DFT results

[HSE] HgZn3S2Se2 in R3m, rhombohedral: lattice constant a = 3.996 Å, lattice constant c = 39.77 Å, density = 5.606 g/cm³, mean distance to the nearest neighbour = 2.415 Å, shortest distance from S to its first shell of neighbours = 2.342 Å, longest distance from S to its first shell of neighbours = 2.415 Å
[GGA-PBEsol] quaternary Heusler CrFeCoGe in F-43m: lattice constant a = 5.637 Å, density = 8.878 g/cm³, mean distance to the nearest neighbour = 2.441 Å, shortest distance from Co to its first shell of neighbours = 2.441 Å, longest distance from Co to its first shell of neighbours = 2.441 Å [expt.: a = 5.771 Å (polycrystal, XRD)]
[r²SCAN] Hg5SSeTe3 in R3m, rhombohedral, biaxially strained by +0.8% in the (0001) plane: lattice constant a = 4.548 Å, lattice constant c = 54.86 Å, density = 7.587 g/cm³, mean distance to the nearest neighbour = 2.721 Å, shortest distance from Te to its first shell of neighbours = 2.814 Å, longest distance from Te to its first shell of neighbours = 2.845 Å
[r²SCAN] Ca2WInO6 in Fm-3m, cubic, pressurized to 4 GPa: lattice constant a = 8.008 Å, density = 6.142 g/cm³, mean distance to the nearest neighbour = 2.127 Å, shortest distance from O to its first shell of neighbours = 1.933 Å, longest distance from O to its first shell of neighbours = 2.071 Å, change in volume = -2.178 %